First-principles data

In3PAs2 (Imm2, no. 44) by LDA (remark: doubtful) -> shear modulus (Hill average) 27.66 GPa, Young's modulus (Hill average) 72.40 GPa, Poisson's ratio (Hill average) 0.309, Vickers hardness (empirical estimate) 4.177 GPa, longitudinal speed of sound in a polycrystal 4.284 km/s, transverse speed of sound in a polycrystal 2.254 km/s
hcp Mg (P6_3/mmc, no. 194), hcp (A3) input geometry by PET-OMat-S (machine-learned potential) -> shear modulus (Hill average) 19.68 GPa, Young's modulus (Hill average) 48.83 GPa, elastic constant C11 59.50 GPa, elastic constant C12 19.11 GPa, elastic constant C13 17.30 GPa, elastic constant C33 56.54 GPa [expt.: shear modulus = 17.3 GPa (hcp, polycrystal), Young's modulus = 44.7 GPa, C11 = 59.3 GPa (at room temperature, on a single crystal), C12 = 25.7 GPa (hexagonal, single crystal, 298 K), C13 = 21.7 GPa (single crystal, 298 K, adiabatic, ultrasonic pulse), C33 = 61 GPa (hexagonal, single crystal, 298 K, adiabatic)]
AgMgBO3 (P63/mmc) by MACE-MPA-0 (machine-learned potential) -> shear modulus (Hill average) 33.04 GPa, Young's modulus (Hill average) 90.44 GPa, Poisson's ratio (Hill average) 0.369
BaPbSn2O6 (Pmm2, no. 25) by MACE-MPA-0 (machine-learned potential) -> shear modulus (Hill average) 73.34 GPa, Young's modulus (Hill average) 182.5 GPa, Poisson's ratio (Hill average) 0.244, longitudinal speed of sound in a polycrystal 5.290 km/s, transverse speed of sound in a polycrystal 3.077 km/s, elastic Debye temperature 416.5 K
SnPbSSe (R3m, no. 160) by MACE-MPA-0 (machine-learned potential) -> shear modulus (Hill average) 19.19 GPa, Young's modulus (Hill average) 50.39 GPa, elastic constant C11 71.49 GPa, elastic constant C12 29.09 GPa, elastic constant C13 36.42 GPa, elastic constant C33 57.87 GPa
zinc-blende CdS (F-43m, no. 216) by LAK -> shear modulus (Hill average) 14.17 GPa, Young's modulus (Hill average) 39.32 GPa, elastic constant C11 68.56 GPa, elastic constant C12 52.88 GPa, elastic constant C44 21.05 GPa [expt.: CdS (hexagonal, P63mc): shear modulus = 15 GPa (293 K, polycrystal average from single-crystal data), Young's modulus = 42 GPa (293 K, polycrystal average from single-crystal data)]
MoSSe (P-3m1) by PBE+D3(BJ) -> shear modulus (Hill average) 43.00 GPa, Young's modulus (Hill average) 103.8 GPa, elastic constant C11 207.4 GPa, elastic constant C12 47.16 GPa, elastic constant C13 12.38 GPa
SrAg4SbBi (R3m, no. 160) by SevenNet-0 (machine-learned potential) -> shear modulus (Hill average) 6.86 GPa, Young's modulus (Hill average) 19.61 GPa, elastic constant C11 76.74 GPa, elastic constant C12 46.95 GPa, elastic constant C13 31.86 GPa, elastic constant C33 54.51 GPa
AgTaW2 (Cmm2, no. 35) by EAM (force field) -> shear modulus (Hill average) 76.99 GPa, Young's modulus (Hill average) 204.0 GPa, Poisson's ratio (Hill average) 0.325, longitudinal speed of sound in a polycrystal 4.306 km/s, transverse speed of sound in a polycrystal 2.193 km/s, elastic Debye temperature 284.4 K
NbTiCo4 (F-43m, no. 216) by SevenNet-0 (machine-learned potential) -> shear modulus (Hill average) 54.69 GPa, Young's modulus (Hill average) 150.1 GPa, elastic constant C11 254.0 GPa, elastic constant C12 166.6 GPa, elastic constant C44 63.52 GPa, Poisson's ratio (Hill average) 0.372
Ga2PAs (P-4m2, no. 115) by PBE -> shear modulus (Hill average) 45.71 GPa, Young's modulus (Hill average) 112.2 GPa, elastic constant C11 138.0 GPa, elastic constant C12 21.68 GPa, elastic constant C13 46.89 GPa
Sn2TeS (P4/mmm, no. 123) by rev-vdW-DF2 -> shear modulus (Hill average) 26.79 GPa, Young's modulus (Hill average) 66.76 GPa, elastic constant C11 78.99 GPa, elastic constant C12 45.65 GPa, elastic constant C13 7.00 GPa, elastic constant C33 116.6 GPa
Sc4YN5 (C2/m) by PET-MAD-S 1.6 (machine-learned potential) -> shear modulus (Hill average) 151.3 GPa, Young's modulus (Hill average) 354.2 GPa, Poisson's ratio (Hill average) 0.170, longitudinal speed of sound in a polycrystal 9.000 km/s, transverse speed of sound in a polycrystal 5.675 km/s, elastic Debye temperature 812.8 K
CdZnAs4 (F222) by PBE -> shear modulus (Hill average) 22.43 GPa, Young's modulus (Hill average) 56.83 GPa, Poisson's ratio (Hill average) 0.267, longitudinal speed of sound in a polycrystal 3.588 km/s, transverse speed of sound in a polycrystal 2.023 km/s
hexagonal close-packed Pb by PET-OMat-S (machine-learned potential) -> shear modulus (Hill average) 6.58 GPa, Young's modulus (Hill average) 18.72 GPa, elastic constant C11 51.22 GPa, elastic constant C12 36.84 GPa, elastic constant C13 33.39 GPa, elastic constant C33 50.57 GPa [expt.: Pb (Fm-3m): shear modulus = 5.4 GPa (approximate); Pb (fcc, Fm-3m): Young's modulus = 15.9 GPa]
In4O4SeTe (C2/m, no. 12) by MACE-MPA-0 (machine-learned potential) -> shear modulus (Hill average) 25.76 GPa, Young's modulus (Hill average) 69.04 GPa, Poisson's ratio (Hill average) 0.340, longitudinal speed of sound in a polycrystal 4.137 km/s, transverse speed of sound in a polycrystal 2.038 km/s, elastic Debye temperature 252.9 K
LiGaSe2 (Ama2, no. 40) by PET-OMat-S+D3(BJ) (machine-learned potential) -> shear modulus (Hill average) 17.11 GPa, Young's modulus (Hill average) 44.89 GPa, highest zone-centre vibration of the computed cell 471.7 cm⁻¹, energy relative to the I-42d order 51.16 meV/atom, Poisson's ratio (Hill average) 0.312, longitudinal speed of sound in a polycrystal 3.821 km/s
Pb3C2Ge (Cm, no. 8) by PET-OMat-S (machine-learned potential) -> shear modulus (Hill average) 29.80 GPa, Young's modulus (Hill average) 76.33 GPa, Poisson's ratio (Hill average) 0.281, longitudinal speed of sound in a polycrystal 3.387 km/s, transverse speed of sound in a polycrystal 1.869 km/s, elastic Debye temperature 217.1 K
GaAlP2 (P-4m2, no. 115) by CHGNet 0.3.0 (machine-learned potential) -> shear modulus (Hill average) 17.73 GPa, Young's modulus (Hill average) 49.24 GPa, elastic constant C11 102.7 GPa, elastic constant C12 54.58 GPa, elastic constant C13 65.75 GPa, elastic constant C33 85.44 GPa
In2GaAlO6 (P-6m2, no. 187) by PBEsol -> shear modulus (Hill average) 82.79 GPa, Young's modulus (Hill average) 217.1 GPa, elastic constant C11 287.7 GPa, elastic constant C12 152.8 GPa, elastic constant C13 136.0 GPa
ReSTe (F-43m, no. 216) by PET-MAD-S 1.6 (machine-learned potential) -> shear modulus (Hill average) 41.47 GPa, Young's modulus (Hill average) 105.8 GPa, elastic constant C11 122.9 GPa, elastic constant C12 56.51 GPa, elastic constant C44 48.14 GPa, Poisson's ratio (Hill average) 0.276
tetragonal WO3 (P4/nmm, no. 129) by PBEsol -> shear modulus (Hill average) 100.0 GPa, Young's modulus (Hill average) 254.7 GPa, elastic constant C11 351.4 GPa, elastic constant C12 207.5 GPa, elastic constant C13 100.2 GPa
InGaAlAs3 (P3m1) by r2SCAN -> shear modulus (Hill average) 38.52 GPa, Young's modulus (Hill average) 97.31 GPa, elastic constant C11 126.3 GPa, elastic constant C12 42.34 GPa, elastic constant C13 35.36 GPa
B6Sb (R-3m, no. 166) by PET-MAD-S 1.6+D3(BJ) (machine-learned potential) -> shear modulus (Hill average) 144.7 GPa, Young's modulus (Hill average) 342.1 GPa, elastic constant C11 412.5 GPa, elastic constant C12 123.2 GPa, elastic constant C13 50.68 GPa, elastic constant C33 356.6 GPa
Al2PAs (P-4m2, no. 115) by GFN1-xTB (tight binding) -> shear modulus (Hill average) 32.69 GPa, Young's modulus (Hill average) 84.71 GPa, elastic constant C11 120.8 GPa, elastic constant C12 31.54 GPa, elastic constant C13 54.82 GPa, elastic constant C33 97.48 GPa
Hf3S4Se2 (P-3m1, no. 164) by SevenNet-0+D3(BJ) (machine-learned potential) -> shear modulus (Hill average) 24.83 GPa, Young's modulus (Hill average) 62.36 GPa, elastic constant C11 121.8 GPa, elastic constant C12 36.36 GPa, elastic constant C13 16.38 GPa, elastic constant C33 47.97 GPa
GaAlSb2 (R3m) by SevenNet-0 (machine-learned potential) -> shear modulus (Hill average) 16.83 GPa, Young's modulus (Hill average) 44.91 GPa, elastic constant C11 68.96 GPa, elastic constant C12 34.45 GPa, elastic constant C13 32.27 GPa, elastic constant C33 71.13 GPa
NbTaSi4 (F222, no. 22) by PET-OMat-S (machine-learned potential) -> shear modulus (Hill average) 124.5 GPa, Young's modulus (Hill average) 302.4 GPa
B4 MgSe by PBE -> shear modulus (Hill average) 15.89 GPa, Young's modulus (Hill average) 42.69 GPa, elastic constant C11 68.44 GPa, elastic constant C12 37.44 GPa, elastic constant C13 31.79 GPa
Na2SO (P31m) by MACE-MPA-0 (machine-learned potential) -> shear modulus (Hill average) 15.24 GPa, Young's modulus (Hill average) 40.56 GPa, elastic constant C11 58.80 GPa, elastic constant C12 26.63 GPa, elastic constant C13 25.80 GPa, elastic constant C33 90.44 GPa
SnGe (F-43m) by r2SCAN -> shear modulus (Hill average) 36.95 GPa, Young's modulus (Hill average) 90.71 GPa, elastic constant C11 90.18 GPa, elastic constant C12 38.16 GPa, elastic constant C44 46.75 GPa
InGaB2N4 (P3m1) by PET-OMAD-S (machine-learned potential) -> shear modulus (Hill average) 77.84 GPa, Young's modulus (Hill average) 208.5 GPa, elastic constant C11 269.1 GPa, elastic constant C12 200.2 GPa, elastic constant C13 110.8 GPa, elastic constant C33 612.3 GPa